{"compound": "BaSrTi2N4", "space_group": "P4mm", "method": "DFT (r2SCAN)", "V/N [A^3/atom]": 15.3}
{"compound": "PmGd2N3", "space_group": "No. 164", "method": "DFT (r2SCAN)", "V/N [A^3/atom]": 15.8}
{"compound": "Y2MgSn9", "space_group": "No. 123", "method": "DFT (r2SCAN)", "V/N [A^3/atom]": 25.8}
{"compound": "C6H10Cl2N2", "space_group": "No. 15", "measured": "volume 10.42 Å³/atom (100 K, diffraction)", "method": "r2SCAN+rVV10", "V/N [A^3/atom]": 10.1}
{"compound": "CaAg2", "space_group": "P6/mmm", "measured": "CaAg2 (Imma): volume 23.05 Å³/atom (diffraction)", "method": "DFT (r2SCAN)", "V/N [A^3/atom]": 23.3}
{"compound": "PrRuSn", "space_group": "No. 62", "method": "DFT (r2SCAN)", "V/N [A^3/atom]": 22.9}
{"compound": "Na3Ca2TaO6", "space_group": "No. 12", "measured": "Na3Ca2TaO6 (Fddd): volume 12.81 Å³/atom (298 K, diffraction)", "method": "DFT (r2SCAN)", "V/N [A^3/atom]": 12.8}
{"compound": "CaIrGaSn", "space_group": "No. 38", "method": "DFT (r2SCAN)", "V/N [A^3/atom]": 20.8}
{"compound": "Pd6Zn2P", "space_group": "P-62m", "method": "DFT (r2SCAN)", "V/N [A^3/atom]": 14.5}
{"compound": "Li3PbF7", "space_group": "No. 8", "method": "DFT (r2SCAN)", "V/N [A^3/atom]": 11.4}
{"compound": "YAuOSe", "space_group": "No. 4", "method": "DFT (r2SCAN)", "V/N [A^3/atom]": 22.4}
{"compound": "AuSc4TeSe2", "space_group": "No. 10", "method": "DFT (r2SCAN)", "V/N [A^3/atom]": 22.0}
{"compound": "BaCu5AgP2", "space_group": "P4/mmm", "method": "DFT (r2SCAN)", "V/N [A^3/atom]": 16.8}
{"compound": "Ba2ZrTaS6", "space_group": "P21/c", "method": "DFT (r2SCAN)", "V/N [A^3/atom]": 24.0}
{"compound": "La4Mg3", "space_group": "No. 139", "method": "DFT (r2SCAN)", "V/N [A^3/atom]": 31.9}
{"compound": "Tl3ErTm2Te6", "space_group": "No. 12", "method": "r2SCAN+rVV10", "V/N [A^3/atom]": 33.3}